Formula; Space group; Theory; Remark; Formation energy [eV per atom]; lab value
Y3Ni4In4; Immm; GGA-PBE; -; -0.32; -
Li2BiPO6; R3, #146; MACE-MPA-0 (machine-learned potential); -; -1.74; -
In8MoSSe6; P3m1; r2SCAN+rVV10; -; -0.40; -
Cd3Al2O6; R3m; GGA-PBEsol; -; -1.77; -
In2B; Pnnm, #58; PET-MAD-S 1.6 (machine-learned potential); -; 0.55; -
Ba4GeSeTe4; R3m; rSCAN; doubtful: it includes the strain energy of another functional's geometry; -1.59; -
Al5GaP6; P31m, #157; PET-MAD-S 1.6 (machine-learned potential); -; -0.70; -
chalcopyrite ZnSnAs2; I-42d, #122; GGA-PBEsol; doubtful: it includes the strain energy of another functional's geometry; -0.15; formation enthalpy = -58.6 kJ/mol
ordered W0.5Mo0.5Se3; P4/mmm, #123; revPBE; -; 0.21; -
Ru6GeAs; R-3m, #166; PET-OMat-S (machine-learned potential); -; 0.19; -
ZrHfInC; P-6m2, #187; rev-vdW-DF2; doubtful: it includes the strain energy of another functional's geometry; -0.78; -
Cd6SSe5; P3m1, #156; PET-MAD-S 1.6 (machine-learned potential); -; -0.77; -
GdCo4Sn4Ge2; Fmm2; PBE+U; -; -0.28; -
Sr2HfNbO6; P4/mmm, #123; r²SCAN; doubtful: it includes the strain energy of another functional's geometry; -3.35; -
Al3RhN; Pm-3m, #221; PET-OMat-S (machine-learned potential); -; -0.50; -
ordered Sc0.5In0.5N; Pna21, #33; GGA-PBE; -; -0.78; -
ScAl2Sb3; P-6m2, #187; GGA-PBE; -; -0.22; -
W2MoTi3Si3; I4mm, #107; GGA-PBEsol; -; -0.29; -
ordered In0.5Ga0.5N; P3m1, #156; LDA; doubtful: it includes the strain energy of another functional's geometry; -0.37; -
ordered In1.5Al0.5O3; R32, #155; GGA-PBEsol; -; -1.99; -
AlSn; Pm-3m, #221; r²SCAN; doubtful: it includes the strain energy of another functional's geometry; 0.34; -
AuAg2Bi; P-6m2; MACE-MPA-0 (machine-learned potential); -; 0.12; -
full-Heusler MnNi2Al; -; GGA-PBEsol; -; -0.37; MnNi2Al (alloy, Pm-3m): formation enthalpy = -128 kJ/mol (high-temperature direct reaction calorimetry)
Cu2SnMoSe6; R3; RPBE; doubtful: it includes the strain energy of another functional's geometry; -0.13; -